Calculated properties

CHGNet 0.3.0 (machine-learned potential) run on L12 PdCu₃, -0.8% equibiaxial strain in (001) finished: lowest Γ-point phonon frequency excluding acoustic modes (imaginary reported as negative) = 97.59 cm-1
DFT-LDA run on ScAl₂N₃ in #119 finished: CBM effective mass = 0.46 m_e
GGA-PBEsol run on CdZnSSe in P3m1 finished: isotropic shear modulus μ (Hill approximation) = 21.33 GPa, VRH Young's modulus = 57.50 GPa, elastic constant C11 = 91.22 GPa, elastic constant C12 = 49.90 GPa, elastic constant C13 = 42.90 GPa
GGA-PBE run on Ir3Pd in Pm-3m finished: electronic DOS in a window of about ±0.4 eV centered on the Fermi energy = 1.484 states/eV per atom, highest zone-center phonon frequency of the computed cell = 208.9 cm-1, mixing energy relative to Pd and Ir in the Fm-3m structure = 182.0 meV atom⁻¹
r²SCAN run on TiVCN in #156 finished: cell volume per atom = 9.2 Å³/atom
PET-OMAD-S (machine-learned potential) run on BeZn3Te4 in P-43m finished: isotropic shear modulus μ (Hill approximation) = 27.17 GPa, VRH Young's modulus = 69.37 GPa, highest zone-center phonon frequency of the computed cell = 435.0 cm-1, mixing energy relative to ZnTe and BeTe in the F-43m structure = 9.313 meV atom⁻¹, Poisson's ratio νH in the Hill approximation = 0.277, aggregate compressional wave velocity VP = 3.958 km/s
PBE+SOC run on Ti₂RuAl in #123, same cell size and shape as Ti₂RuCu finished: electronic DOS in a window of about ±0.2 eV centered on the Fermi energy = 0.874 states/eV per atom, average Fermi velocity = 2.364 10⁵ m/s
r²SCAN run on NaCu₂ in #191 finished: cell volume per atom = 18.1 Å³/atom
GW (G0W0@PBEsol) run on B1 LiCl finished: calculated band-gap energy = 9.04 eV; vs measured: band gap 9.5 eV (rock-salt, approximate)
r²SCAN run on B2 RuAl in #221 finished: electronic DOS in a window of about ±0.4 eV centered on the Fermi energy = 0.702 states/eV per atom, isotropically averaged Drude plasma energy = 8.037 eV, mean ρ0 × λ over crystal directions = 5.542 10⁻¹⁶ Ω m²
GGA-PBEsol run on TiRuNiSi₂ in #119 finished: electronic DOS in a window of about ±0.2 eV centered on the Fermi energy = 0.581 states/eV per atom, isotropic shear modulus μ (Hill approximation) = 75.36 GPa, VRH Young's modulus = 199.8 GPa, elastic constant C11 = 263.2 GPa, elastic constant C12 = 153.9 GPa, elastic constant C13 = 138.0 GPa
r²SCAN run on Mo₂AlN in #194 finished: cell volume per atom = 12.7 Å³/atom
r²SCAN+SOC run on NbSiC₂ in #115 finished: electronic DOS in a window of about ±0.2 eV centered on the Fermi energy = 0.280 states/eV per atom
GGA-PBEsol run on GaBP₂ in #115 finished: Tr(κL)/3 at 300 K = 76.79 W/m·K, in-plane (⊥ c) lattice thermal conductivity at 300 K = 86.21 W/m·K, c-axis lattice thermal conductivity at 300 K = 57.96 W/m·K, average lattice thermal conductivity of the isotopically pure crystal at 300 K = 84.16 W/m·K
LAK run on TiAg3 in I4/mmm finished: magnetization M = 0.23 μB per atom
GGA-PBEsol run on rock-salt LiBr in #225 finished: isotropic shear modulus μ (Hill approximation) = 19.07 GPa, VRH Young's modulus = 46.92 GPa, elastic constant C11 = 52.82 GPa, elastic constant C12 = 17.00 GPa, elastic constant C44 = 19.89 GPa, highest zone-center phonon frequency of the computed cell = 204.8 cm-1; vs measured: shear modulus 14.7 GPa (rock salt, 300 K, Hill average of single-crystal elastic constants, ultrasonic pulse), Young's modulus 37.67 GPa (NaCl structure, polycrystal, 298 K, Voigt-Reuss-Hill average of single-crystal constants, from single-crystal elastic constants), C11 39.4 GPa (single crystal, 298 K), C12 18.8 GPa (single crystal, 298 K), C44 19.1 GPa (rock salt, single crystal)
SevenNet-l3i5+D3(BJ) (machine-learned potential) run on Janus SnSSe in P3m1 finished: cell volume per atom = 24.5 Å³/atom
r²SCAN run on RhGa₃ in #221, same cell size and shape as RhAl₃ (remark: doubtful) finished: average Fermi velocity = 4.689 10⁵ m/s
GGA-PBEsol run on InScAl₂N₄ in #166 finished: lowest Γ-point phonon frequency excluding acoustic modes (imaginary reported as negative) = 116.4 cm-1, average ε∞ = 7.652, directionally averaged long-wavelength refractive index = 2.766, linear birefringence (e-ray index minus o-ray index) = 0.026
PET-OMat-S (machine-learned potential) run on SrGaSiH in P3m1 finished: cell volume per atom = 19.0 Å³/atom; vs measured: volume 19.00 Å³/atom (diffraction)
MACE-MPA-0 (machine-learned potential) run on AlB2-type NbB2 in P6/mmm, +0.5% uniaxial strain along [0001] finished: lowest Γ-point phonon frequency excluding acoustic modes (imaginary reported as negative) = 351.8 cm-1
MACE-MPA-0 (machine-learned potential) run on Au2BiSn in P-6m2 finished: isotropic shear modulus μ (Hill approximation) = 12.24 GPa, VRH Young's modulus = 34.62 GPa, elastic constant C11 = 81.15 GPa, elastic constant C12 = 65.04 GPa, elastic constant C13 = 56.60 GPa, elastic constant C33 = 88.81 GPa
r²SCAN run on CaC2-type BaO₂, +2.4% equibiaxial strain in (001) finished: cell volume per atom = 17.2 Å³/atom; vs measured: unstrained BaO2 (I4/mmm): volume 16.33 Å³/atom (diffraction)
WC run on ZnIn₂ in #225 (remark: without LO-TO splitting) finished: top zone-centre optical mode = 137 cm-1
GGA-PBEsol run on diamond-cubic Ge finished: cell volume per atom = 22.8 Å³/atom; vs measured: volume 22.64 Å³/atom (298 K, diffraction)
SevenNet-l3i5 (machine-learned potential) run on Ba₂NBr in #166 finished: cell volume per atom = 30.3 Å³/atom
GGA-PBEsol run on InAl₂P₃ in #44 finished: lowest Γ-point phonon frequency excluding acoustic modes (imaginary reported as negative) = 87.23 cm-1, Tr(κL)/3 at 300 K = 29.17 W/m·K, average lattice thermal conductivity of the isotopically pure crystal at 300 K = 29.23 W/m·K
GGA-PBEsol run on ScInN₂ in #166 finished: Debye temperature from elastic constants = 593.8 K
LDA (VWN) run on NiRh₃Al₄ in #229 (remark: doubtful: it includes the strain energy of another functional's geometry) finished: mixing energy relative to NiAl and RhAl in the Pm-3m structure = 37.53 meV atom⁻¹
GGA-PBEsol run on zinc-blende GaSb in #216, ε = -3% along [001], all other strain components zero (remark: doubtful: the gap is so narrow that the bands may be crossed or inverted) finished: calculated band-gap energy = 0.11 eV; vs measured: unstrained GaSb (sphalerite, F-43m): band gap 0.7 eV
GGA-PBEsol run on hexagonal diamond Si finished: calculated smallest valence-to-conduction band gap at the same k-point = 0.966 eV; vs measured: Si (Fd-3m): smallest direct gap 3.48 eV
GGA-PBEsol run on LaCu2 in P6/mmm finished: elastic constant C13 = 55.90 GPa, elastic constant C33 = 81.85 GPa, elastic constant C44 = 23.90 GPa, isotropically averaged Drude plasma energy = 5.243 eV, ab-plane unscreened plasma frequency = 5.658 eV, c-axis Drude plasma frequency = 4.295 eV